{"compound": "WMoIrCu", "space_group": "Pmm2", "system": "-1% uniaxial strain along [010]", "method": "PET-OMat-S (machine-learned potential)", "volume [Å³ per atom]": 14.5}
{"compound": "tetragonal HfTiAg10", "space_group": "No. 139", "method": "r²SCAN", "density of states within about 0.4 eV of the Fermi level [states/eV per atom]": 0.550}
{"compound": "hexagonal Sr3Sb2P", "space_group": "No. 189", "system": "+1.2% [1-100]/[11-20] shear strain", "method": "HSE", "calculated smallest direct gap [eV]": 1.416, "energy relative to the unstrained cell [meV/atom]": 0.302, "shear stress [GPa]": 0.235}
{"compound": "ZrPt3Se5Te3", "space_group": "P3m1", "method": "vdW-DF-cx", "density of states within about 0.4 eV of the Fermi level [states/eV per atom]": 0.321}
{"compound": "hexachlorobenzene (C6Cl6)", "method": "r²SCANh", "calculated smallest direct gap [eV]": 4.411}
{"compound": "cubic V", "space_group": "No. 229", "system": "ε_[111] = +2.25%, uniaxial", "expt.": "unstrained V (Im-3m): band gap 0 eV (a metal, no gap)", "method": "HISS", "calculated band gap [eV]": 0.00}
{"compound": "ZrW2S8", "space_group": "P-3m1", "method": "HSE06+D3(BJ)", "calculated band gap [eV]": 1.27}
{"compound": "monoclinic C6H14N4O6", "space_group": "No. 14", "system": "biaxially strained by +3% in the (100) plane", "expt.": "unstrained C6H14N4O6 (P21/c): volume 8.95 Å³/atom (200 K, diffraction)", "method": "PET-MAD-S 1.6+D3(BJ) (machine-learned potential)", "volume [Å³ per atom]": 8.7}
{"compound": "orthorhombic Mn7Ni", "space_group": "No. 47", "method": "GGA-PBEsol", "remark": "doubtful", "lowest optical phonon at the zone centre (negative if imaginary) [cm⁻¹]": 119.0}
{"compound": "rhombohedral CdIn2SiO6", "space_group": "No. 146", "system": "R3-ordered, unlike-pair fraction 62%", "method": "SevenNet-0 (machine-learned potential)", "energy of formation [eV per atom]": -1.71}
{"compound": "Fe3GaC2", "space_group": "P63/mmc", "method": "GGA-PBEsol", "remark": "without LO-TO splitting", "top optical phonon [cm⁻¹]": 649}
{"compound": "hexagonal LaHI2", "space_group": "No. 194", "method": "vdW-DF", "bulk modulus [GPa]": 17}
{"compound": "orthorhombic V2TiReS8", "space_group": "No. 25", "system": "Pmm2-ordered, unlike-pair fraction 57%", "method": "rVV10", "volume [Å³ per atom]": 18.2}
{"compound": "monoclinic W2Pt4Ni3", "space_group": "No. 12", "method": "rMS-RPBEl", "remark": "doubtful: it includes the strain energy of another functional's geometry", "energy of formation [eV per atom]": -0.29}
{"compound": "monoclinic MgGeO3", "space_group": "No. 11", "system": "under an applied pressure of 1 GPa", "expt.": "MgGeO3 (C2/c) at ambient pressure: volume 10.88 Å³/atom (293 K, diffraction)", "method": "rev-vdW-DF2", "volume [Å³ per atom]": 12.0}
{"compound": "monoclinic Co3PtCu4", "space_group": "No. 10", "system": "biaxially strained by +0.8% in the (001) plane", "method": "PET-OMat-S (machine-learned potential)", "volume [Å³ per atom]": 12.1}
{"compound": "tetragonal InMn2Rh3", "space_group": "No. 123", "method": "r²SCAN", "reflectance at 589 nm [%]": 53.47, "extinction coefficient at 589 nm": 3.085, "refractive index at 193 nm": 1.208, "extinction coefficient at 193 nm": 1.765}
{"compound": "triclinic Sc2Si4O11", "space_group": "No. 2", "system": "under an applied pressure of 1.5 GPa", "method": "PET-MAD-S 1.6+D3(BJ) (machine-learned potential)", "volume [Å³ per atom]": 13.9}
{"compound": "MgBePb2P4", "space_group": "I-4", "method": "GGA-PBEsol", "remark": "doubtful: the gap is so narrow that the bands may be inverted", "mean electron mass [electron masses]": 0.21}
{"compound": "trigonal Cs2LiCoI6", "space_group": "No. 164", "method": "r²SCAN", "hole mass (harmonic mean over directions) [m_e]": 1.023}
{"compound": "CdGa2S2Se2", "space_group": "P1", "method": "HSE", "density [g/cm³]": 4.542, "mean distance to the nearest neighbour [Å]": 2.366, "lattice constant a [Å]": 5.711, "lattice constant b [Å]": 5.743, "lattice constant c [Å]": 6.591, "mean distance from the Cd site to its 4 nearest neighbours [Å]": 2.604}
{"compound": "cubic Os3Ge", "space_group": "No. 221", "system": "using the Fe3Ge cell parameters", "method": "DFT-LDA", "calculated band gap [eV]": 0.00}
{"compound": "orthorhombic TiNbCo2Cu", "space_group": "No. 40", "method": "r²SCAN+rVV10", "energy of formation [eV per atom]": -0.05}
{"compound": "tetragonal FeNiAl2", "space_group": "No. 123", "method": "HSE", "remark": "without LO-TO splitting", "top optical phonon [cm⁻¹]": 432}
{"compound": "Ca6In2O", "space_group": "Fm-3m", "system": "+2% biaxial strain in the (110) plane", "method": "HSE", "density of states within about 0.2 eV of the Fermi level [states/eV per atom]": 0.866, "energy relative to the unstrained cell [meV/atom]": 5.129, "mean in-plane stress, positive in tension [GPa]": 1.435}
{"compound": "hexagonal V5Ge", "space_group": "No. 189", "method": "GGA-PBEsol", "calculated band gap [eV]": 0.00}
{"compound": "BaCuPO4", "space_group": "I-4", "method": "PBEsol+D3(BJ)", "energy of formation [eV per atom]": -2.19}
{"compound": "orthorhombic C4H6I2N2Zn", "space_group": "No. 63", "system": "under an applied pressure of 4 GPa", "method": "GLLB-SC", "remark": "doubtful", "hole mass (harmonic mean over directions) [m_e]": 0.720}
{"compound": "monoclinic Cu2B2S3Se", "space_group": "No. 5", "system": "C2-ordered, unlike-pair fraction 42%", "method": "GGA-PBEsol", "volume [Å³ per atom]": 14.4}
{"compound": "monoclinic C2F6Se", "space_group": "No. 11", "system": "under an applied pressure of 3 GPa", "method": "mBEEF", "calculated band gap [eV]": 3.43}
{"compound": "trigonal GeSb4S7", "space_group": "No. 164", "method": "HSE", "calculated band gap [eV]": 0.78}
{"compound": "orthorhombic PtNO2F6", "space_group": "No. 65", "system": "under an applied pressure of 2 GPa", "method": "TM", "net moment [μB per atom]": 0.10}